Calculated properties

zinc tungsten oxide, 2D form, ε_biax = -1% in plane
functional: HSE06
calculated band gap: 5.14 eV

Sn2ZnCdO6 [#146], uniaxially strained by -1% along [11-20]
functional: LDA
calculated band gap: 1.23 eV

ordered MoS1.5Se0.5, 2D form, ε_biax = +1.2% in plane
functional: LDA
calculated band gap: 1.21 eV

ordered NiSi0.75Ge0.25 [#6], -2.25% isotropic strain within the (010) plane
functional: PBE
calculated band gap: 0.00 eV

ordered InSe0.5S0.5 [#160]
functional: GW (G0W0@PBE)
calculated band gap: 1.14 eV

ordered Ge1.5Si1.5N4 [#5], +1.5% isotropic strain within the (001) plane
functional: HSE06@PBE
calculated band gap: 4.24 eV

wurtzite indium mononitride [#186]
functional: r2SCAN0
calculated band gap: 1.62 eV
observed: band gap 0.67 eV

Sn [P63/mmc]
functional: vdW-DF-cx
calculated band gap: 0.00 eV
observed: Sn (Fd-3m): band gap 0 eV (at an unstated temperature)

PbSiCl6 [#149], [11-20]–[0001] shear strain: +1.5%
functional: HSE06@PBE
calculated band gap: 4.50 eV

zinc aluminate spinel [#227], -2.4% isotropic strain within the (001) plane
functional: HSE06@PBE
calculated band gap: 5.87 eV

LaScO3 [P63/mmc]
functional: GW (G0W0@PBE)
calculated band gap: 5.09 eV
observed: LaScO3 (Pnma): band gap 6.0 eV (onset of optical conductivity)

ZrHfMgBaO6 [#82]
functional: HSE06
calculated band gap: 5.40 eV

Al4PAs2Sb [#25], +3% isotropic strain within the (001) plane
functional: r2SCAN
calculated band gap: 1.12 eV

CSiO4 [Cmmm]
functional: PBE0
calculated band gap: 4.10 eV

NbSi6C7 [#160], -1% isotropic strain within the (0001) plane
functional: GFN1-xTB (tight binding)
calculated band gap: 0.00 eV

orthorhombic Ba2SiO4 [Pnma]
functional: revPBE
calculated band gap: 5.01 eV